AuAg2MnS4 in I-42m, no. 121; DFT-PBEsol; electronic DOS in a window of about ±0.4 eV centered on the Fermi energy 0.440 states/eV per atom; spin polarization ratio near the Fermi energy 44.07 %; max. Γ phonon freq. (computed cell) 400.6 cm-1; largest on-site spin moment 1.973 μ_B
AgGaSeTe in Cc; HLE17; electron band mass 0.12 m_e
SbAsO4 in I41/a, no. 88; DFT-PBEsol (remark: doubtful: two programs disagree under PBEsol); c44 -30.74 GPa
IGZO (InGaZnO4) in R3m, no. 160, under 10 GPa pressure; r²SCAN+D3(BJ)-ATM; volume 11 Å³ per atom
aluminum vanadate (AlVO4) in Cmcm, no. 63; DFT-r2SCAN (remark: without LO-TO splitting); maximum zone-center phonon frequency (no LO-TO splitting) 990 cm-1
CaGeTe2 in Pm, no. 6; DFT-HSE06; calculated min. direct gap 1.342 eV
Mo2RuNi in P4/mmm; DFT-r2SCAN; c13 207.9 GPa; c33 426.6 GPa; c44 164.2 GPa; Poisson's ratio νH in the Hill approximation 0.306; speed of sound (longitudinal, polycrystalline) 6.481 km/s; transverse elastic wave velocity in the polycrystal 3.429 km/s
SnCaAs2O8 in C2/m, no. 12, at the lattice parameters of CaSnP2O8; DFT-HSE06; calculated energy band gap 4.7 eV
ScInAlN3 in P3m1, -1.5% uniaxial strain along [1-100]; DFT-PBEsol; E(ε) − E(0) 2.705 meV per atom; uniaxial stress (+ tensile, − compressive) -5.296 GPa
BAlAs2 in Pmm2, -3% biaxial strain in the (001) plane; DFT (LDA); volume 17 Å³ per atom
Ca3BaSe4 in P4/mmm, no. 123, under 4 GPa pressure; AM05; calculated energy band gap 1.9 eV
Cu2SmGe2 in I4/mmm, no. 139; DFT-PBEsol (remark: not the ground state); density ρ 8.252 g/cm3; mean nearest-neighbour (NN) spacing 2.568 angstrom; cell parameter a 4.105 angstrom; unit-cell edge length c 10.10 angstrom; average of the 16 shortest interatomic distances from the Sm site 3.205 angstrom [expt.: a = 4.097, c = 10.25 Å (single crystal, 295 K, single-crystal X-ray diffraction)]
Sc2S in P63/mmc, no. 194; DFT-HSE06; calculated energy band gap 0.0 eV
ZrIn3Y3Te8 in R-3m, no. 166; PET-OMAD-S (machine-learned potential); GH 21.93 GPa; VRH Young's modulus 51.86 GPa; c11 57.10 GPa; c12 10.89 GPa; c13 15.80 GPa; c33 46.20 GPa
CuSn2O2Cl2 in C2/m, no. 12; rVV10; minimum optical phonon frequency ω_min at the Γ point (imaginary modes negative) 58.27 cm-1
La2Ir2Zn in Immm; BLYP; electronic DOS in a window of about ±0.2 eV centered on the Fermi energy 0.685 states/eV per atom
SnAg2MgS4 in P-42m, no. 111; DFT-PBEsol; minimum optical phonon frequency ω_min at the Γ point (imaginary modes negative) 20.72 cm-1
Al4AsP3 in P3m1, no. 156; HSE06@PBE; calculated energy band gap 2.4 eV
NbScSr2O6 in Fm-3m, no. 225; r²SCAN+D3(BJ)-ATM; volume 13 Å³ per atom
MgScHf in P4/nmm; MACE-MPA-0 (machine-learned potential); c44 51.37 GPa; Poisson's ratio νH in the Hill approximation 0.240; speed of sound (longitudinal, polycrystalline) 4.038 km/s; transverse elastic wave velocity in the polycrystal 2.361 km/s; Debye temperature derived from elastic moduli 273.9 K
SnGeSi6 in P-42m, no. 111; DFT-r2SCAN (remark: without LO-TO splitting); maximum zone-center phonon frequency (no LO-TO splitting) 475 cm-1
GaZn2LiO4 in I-42m, no. 121; DFT-PBEsol; c13 106.8 GPa; c33 152.1 GPa; c44 70.33 GPa; Poisson's ratio νH in the Hill approximation 0.341; speed of sound (longitudinal, polycrystalline) 5.875 km/s; transverse elastic wave velocity in the polycrystal 2.889 km/s
Ta2NbVS8 in Pmm2; rVV10; electronic DOS in a window of about ±0.4 eV centered on the Fermi energy 0.539 states/eV per atom; spin polarization ratio near the Fermi energy -10.88 %; largest on-site spin moment 1.107 μ_B
Al5Pt4Rh in P4/m, no. 83; DFT-PBEsol (remark: doubtful); electronic DOS in a window of about ±0.2 eV centered on the Fermi energy 0.328 states/eV per atom